According to DFT-r2SCAN, In2Ga2BAs5 (R3m) has a volume of 23.3 A^3/atom. According to DFT-HSE06, BaIn4GeSi2 (P4/mmm) (remark: doubtful: it includes the strain energy of another functional's geometry) has an E_f of -0.02 eV/atom. According to DFT-PBEsol, neptunium monosulfide (NpS) (Pm-3m) (remark: without LO-TO splitting) has a highest phonon wavenumber at q = 0 (without LO–TO splitting) of 202 cm-1. According to HSEsol, Cu1 La1 (P63/mmc) has a volume of 25.2 A^3/atom. According to DFT-r2SCAN, Li9NSe3 (Pm-3m) (on the lattice of Li9NS3) has a median of the energy distribution of optical transitions of 7.131 eV. According to DFT-r2SCAN, Hf3WSi2C6 (P3m1) has a density of 8.692 g/cc, an average nearest-neighbor distance ⟨d_NN⟩ of 2.013 angstrom, a cell parameter a of 3.327 angstrom, a c lattice constant of 16.89 angstrom and a mean bond length between the Hf site and its 4 nearest neighbours of 2.125 angstrom. According to rVV10, LiH4PCO3 (P21/c) (-1.2% uniaxial strain along [010]) has a volume of 9.8 A^3/atom. Experimentally, unstrained LiH4PCO3 (P21/c) has a volume of 9.95 Å³/atom (85 K, diffraction). At the DFT-PBEsol level, Mn1 Pt7 (Cmmm) (+1.5% biaxial strain in the (001) plane) shows a N(E) within ~0.2 eV of E_F of 1.209 states/eV per atom, a spin polarization around the Fermi energy of 20.89 %, a largest local magnetic moment (spin contribution) of 3.651 μ_B, a total energy per atom referenced to zero strain of 5.087 meV atom⁻¹ and an average of the two in-plane principal stresses (tension taken as positive) of 3.612 GPa. According to HSE06+D3(BJ), beta-mercury sulfide has an E_f of -0.29 eV/atom. Measurements on HgS (F-43m) find a formation enthalpy of -53.6 kJ/mol (black, cubic). According to r²SCAN+SOC, Al6 Nb1 (C2/m) (+0.8% uniaxial strain along [001]) has a N(E) within ~0.2 eV of E_F of 0.453 states/eV per atom. According to DFT (LDA), ordered Pb2ZnSe2.5Te0.5 (P-3m1) has an E_f of -0.42 eV/atom. According to DFT-HSE06, Ag1 Al1 Cd2 Te4 (I-42m) has a computed direct band gap of 1.788 eV, a polycrystalline shear modulus in the Voigt-Reuss-Hill approximation of 16.02 GPa, an isotropic Young's modulus in the Voigt–Reuss–Hill (VRH) scheme of 42.65 GPa, a second-order elastic constant C11 of 55.79 GPa, a second-order elastic constant C12 of 34.55 GPa and a second-order elastic constant C13 of 35.55 GPa.